DFT results

crystal; space group; system; method; remark; result; measured
TaSnSe4; -; 2D form; LDA; doubtful: it includes the strain energy of another functional's geometry; enthalpy of formation -0.5 eV/atom; -
MgCd2ZnSe4; P3m1, no. 156; -; PBE0; -; calculated Eg (direct) 2.657 eV; -
rock-salt GeS; -; -; SevenNet-l3i5 (machine-learned potential); -; V/N 20 Å³/atom; GeS (Pnma): volume = 20.54 Å³/atom (diffraction)
Cu2NbN2Br; P-6m2, no. 187; -; GGA-PBEsol; -; DOS within ~0.2 eV of EF 0.745 states/eV per atom; -
TiSi3O8; Immm; -; GGA-PBE; -; static dielectric constant κ 31; -
W3MoS4Se4; Pm, no. 6; +1.5% [010] uniaxial strain; r2SCAN+rVV10; -; CBM effective mass 0.66 mₑ; -
Sr3HfZr2O9; P4/mmm, no. 123; +2% [001] uniaxial strain; GGA-PBEsol; -; CBM effective mass 0.49 mₑ; -
HfSSe; P-3m1, no. 164; -; PBE+D3(BJ); -; "calculated density 7.016 g/cc; mean nearest-neighbor separation 2.601 Å; a-axis length 3.654 Å; c lattice constant 11.85 Å; average distance from the Hf site to its 6 nearest neighbors 2.601 Å"; a = 3.694 Å (CdI2 type)
Ta2CrV2N5; P3m1, no. 156; +1% [0001] uniaxial strain; GGA-PBEsol; -; "DOS within ~0.2 eV of EF 0.253 states/eV per atom; ΔE vs. the undeformed cell 2.310 meV per atom; uniaxial normal stress (compression negative) 8.113 GPa"; -
AgAlS2; P3m1, no. 156; -1% [1-100] uniaxial strain; r²SCAN; -; "harmonic average of the effective mass of holes over crystal directions 0.766 mₑ; ΔE vs. the undeformed cell 0.649 meV per atom; uniaxial normal stress (compression negative) -1.176 GPa"; -
rhombohedral BaTiO3; R3m; -3% uniaxial strain along [0001]; revPBE; -; harmonic average of the effective mass of holes over crystal directions 1.186 mₑ; -
Ru5Co; P-3m1, no. 164; -; GGA-PBE; -; "a-axis length 2.704 Å; c lattice constant 25.27 Å; calculated density 11.71 g/cc; mean nearest-neighbor separation 2.608 Å; minimum first-shell coordination distance d_min of Co 2.565 Å; longest Co–neighbour distance in the first coordination sphere 2.704 Å"; -